| formula | symmetry | case | functional | remark | result | observed |
|---|---|---|---|---|---|---|
| CuGaSiSe4 | I-4 | - | r²SCAN | - | effective mass of electrons 0.22 m_0 | - |
| wolframite-type GaNbO₄ | - | - | TASK | - | calculated Eg 4.12 eV | - |
| Hg2GeTe4 | I-4 | - | optB88-vdW | - | calculated Eg 0.00 eV | band gap = 0.4 eV (polycrystal, Goldsmid-Sharp estimate from the measured Seebeck maximum) |
| TiIn6 | Fm-3m | - | rMS-RPBEl | - | D(E) averaged from about 0.2 eV below to about 0.2 eV above EF 0.624 states/eV per atom | - |
| Cd₃MgSTe₃ | No. 160 | - | r²SCAN | - | average volume per atom 32.2 Å^3/atom | - |
| Al₃Ir₂Mn | No. 123 | - | r²SCAN | doubtful | stiffness matrix element C44 135.6 GPa; isotropic Poisson ratio (VRH) 0.233; speed of sound (longitudinal, polycrystalline) 5.414 km/s; vt (polycrystal) 3.194 km/s; θD from elastic constants 442.1 K | - |
| VMo2W3 | P4/mmm | - | vdW-DF3-opt2 | - | calculated Eg 0.00 eV | - |
| TaCu2Al | Cmmm | - | GGA-PBEsol | - | average volume per atom 13.6 Å^3/atom | - |
| InN₆Sc₂Y₃ | No. 123 | - | HSE12 | - | lowest Γ-point phonon frequency excluding acoustic modes (imaginary reported as negative) 85.07 cm-1 | - |
| Cl₄InMoO | No. 5 | - | r2SCANh | - | calculated Eg 1.09 eV | - |
| Co₄Cu₃Ge₂ | No. 164 | - | r²SCAN | - | lattice parameter a 3.998 Å; cell length c 7.452 Å; calculated density 9.200 g/cm³; average nearest-neighbour interatomic distance 2.421 Å | - |
| scheelite-type LuVO4 | I41/a | +3% shear strain between [100] and [001] | DD-RSH-CAM+SOC | - | calculated Eg^dir 5.521 eV | LuVO4 (I41/amd): optical gap = 3.76 eV (at an unstated temperature, by optical absorption, on a single crystal) |
| Br₄InNa | No. 82 | - | r2SCAN+rVV10 | - | average volume per atom 36.0 Å^3/atom | Br4InNa (P212121): volume = 32.80 Å³/atom (diffraction) |
| Cd₃N₂ | No. 164 | - | HSE | - | calculated Eg 0.00 eV | - |
| C₅Mo₂Si₃ | No. 160 | ε = -1.5% along [0001], all other strain components zero | GGA-PBEsol | - | D(E) averaged from about 0.2 eV below to about 0.2 eV above EF 0.336 states/eV per atom; E(ε) − E(0) 3.744 meV/atom; tension-positive uniaxial stress -7.243 GPa | - |
| LaMn2Si2 | I4/mmm | - | optB86b-vdW | - | average volume per atom 16.8 Å^3/atom | volume = 18.03 Å³/atom (diffraction) |
| CuGa₂Pt | No. 119 | - | PET-OMat-S (machine-learned potential) | - | G_Hill 26.19 GPa; Hill Young's modulus EH 73.61 GPa; stiffness matrix element C11 172.7 GPa; stiffness matrix element C12 130.0 GPa; stiffness matrix element C13 96.26 GPa; stiffness matrix element C33 177.0 GPa | - |
| Al5P3Sb2 | I-4m2 | - | vdW-DF-C09 | - | average volume per atom 24.2 Å^3/atom | - |
| chalcopyrite LiInTe2 | I-42d | +2.4% biaxial strain in the (110) plane, other dimensions held | GGA-PBEsol | - | calculated Eg 1.36 eV | unstrained LiInTe2 (chalcopyrite, I-42d): band gap = 1.46 eV |
| NaLiSrSiO4 | I-4 | -2% biaxial strain in the (001) plane | DFT-LDA | - | average ε∞ 3.009; directionally averaged long-wavelength refractive index 1.735; birefringence (ne − no) 0.021 | - |
| AlPS4 | I-4 | -2% biaxial strain in the (001) plane | r²SCAN | - | average volume per atom 22.3 Å^3/atom | unstrained AlPS4 (P222): volume = 23.99 Å³/atom (diffraction) |
| Ge₂Ni₂Sc | No. 139 | in the unit cell of ScNi₂Si₂ | SevenNet-0 (machine-learned potential) | - | lowest Γ-point phonon frequency excluding acoustic modes (imaginary reported as negative) 78.92 cm-1 | - |
| BiLaRb₂S₂Te₂ | No. 10 | - | CAM-B3LYP | - | calculated Eg 4.82 eV | - |
| LuNbS₄ | No. 13 | - | HSE | - | ⟨dNN⟩ (Lu site, 8-fold coordination) 2.810 Å | - |
| GaInPSb | No. 160 | - | HISS | - | calculated Eg 0.00 eV | - |
| Al₃As₄Ga₂InSb₂ | No. 8 | [100] axis strained uniaxially by -1.5% | HSE | - | calculated Eg 0.87 eV | - |
| MgSnTi₂ | No. 123 | - | PBEsol+DMFT | - | largest persistent d-electron local moment in the paramagnet 0.506 μ_B; highest instantaneous on-site magnetic moment of the d electrons 1.766 μ_B; ratio of the quasiparticle effective mass to the band mass 1.506 | - |
| Au₃CuSb₄Sn₄ | No. 215 | - | AM05 | - | average volume per atom 24.7 Å^3/atom | - |
| Mg₂Si | No. 194 | - | HSE | - | D(E) averaged from about 0.2 eV below to about 0.2 eV above EF 0.378 states/eV per atom | - |
| CsGaHSb | No. 156 | - | PET-MAD-S 1.6 (machine-learned potential) | - | average volume per atom 28.2 Å^3/atom | - |
| As₂AuTi₆ | No. 189 | - | r²SCAN | - | D(E) averaged from about 0.2 eV below to about 0.2 eV above EF 0.646 states/eV per atom | - |
| O₈PVY₂ | No. 119 | - | PET-OMAD-S (machine-learned potential) | - | G_Hill 54.85 GPa; Hill Young's modulus EH 144.8 GPa; stiffness matrix element C11 239.8 GPa; stiffness matrix element C12 39.03 GPa; stiffness matrix element C13 87.11 GPa; stiffness matrix element C33 331.0 GPa | - |